ordered Mg₀.₆Zn₀.₄O (I4/mmm) was studied in HSE03, where its computed largest Eg near the Fermi energy equals 3.760 eV and its computed E_LUMO − E_HOMO equals 3.760 eV.
Within HSE06+D3(BJ), CaZn3O4 (R3m) is found to have a computed largest Eg near the Fermi energy of 2.664 eV and a computed E_LUMO − E_HOMO of 2.664 eV.
Within HSE06@PBE, substitutional As on the S site in ordered Ge₀.₅Si₀.₅S₂ (I4̄) (sublattice concentration 1/20) (remark: doubtful) is found to have a computed largest Eg near the Fermi energy of 1.493 eV.
ordered Al₀.₂₅In₀.₅Ga₀.₂₅As (P4̄2m) was studied in HSE06, where its computed largest Eg near the Fermi energy equals 1.186 eV and its computed E_LUMO − E_HOMO equals 1.186 eV.
Within LDA, Cl substituting for S (site 1 of 2) in ReSSe (P-1) (25% Cl) is found to have a computed largest Eg near the Fermi energy of 0.784 eV and a computed E_LUMO − E_HOMO of 0.000 eV. As measured, undoped ReSSe (alloy, P-1) has an optical gap of 1.39 eV (exciton peak in optical absorption).
body-centered tetragonal Li₃BN₂ was studied in HSE06@PBE, where its computed largest Eg near the Fermi energy equals 4.501 eV and its computed E_LUMO − E_HOMO equals 4.501 eV.
Within PW91, substitutional Sb on the Cd site (4-fold site) in Cd₂AsBr (P3m1) (sublattice concentration 1/18) (remark: doubtful: the moment doesn't fit the electron count, so bands are partly filled on this k-mesh) is found to have a computed largest Eg near the Fermi energy of 0.359 eV and a computed E_LUMO − E_HOMO of 0.000 eV.
Cs2NaCl3 (P-3m1) was studied in PBE, where its computed largest Eg near the Fermi energy equals 4.913 eV and its computed E_LUMO − E_HOMO equals 4.913 eV.